When KBiS2 (R-3m) is measured, the band gap is 1.55 eV (powder, diffuse reflectance). At the r2SCAN+rVV10 level, rhombohedral KBiS$_2$ (space group R$\bar{3}$m) shows a computed band gap E$_g$ of 1.78 eV.